TaWMo2P4 (space group No. 156), (11-20) slab, 6.4 Å thick film | r2SCAN | E_surf 2.52 J/m^2
Eu2PBr (space group No. 166) | PBEsol | mean atomic volume 26.5 A^3/atom [expt.: volume 30.39 Å³/atom (diffraction)]
Sr5Ge2Sb (space group No. 69), neutral Ge on the Sb site, 32-atom cell, chemical potentials of the pure elements | PET-OMat-S (machine-learned potential) | formation enthalpy 1.22 eV
V3W3Mo2 (space group No. 71), (100) slab, 7.7 Å thick film | mBEEF (remark: doubtful: it includes the strain energy of another functional's geometry) | E_surf 3.57 J/m^2
NaAuC2 (space group No. 123), (110) slab, 13.1 Å thick film | r2SCAN | E_surf 0.22 J/m^2
C15 ZrCo2, neutral Zr vacancy, 24-atom simulation cell | LDA | density of states N(E) averaged over approximately E_F ± 0.4 eV 1.372 states/eV per atom
ordered GaTe0.5S0.5 (space group No. 164), 2D sheet, N = 4 layers | LDA | electron affinity χ 4.95 eV
KLiCu2Br4 (space group No. 23), (001) slab, 12.5 Å thick film | PET-MAD-S 1.6 (machine-learned potential) | E_surf 0.10 J/m^2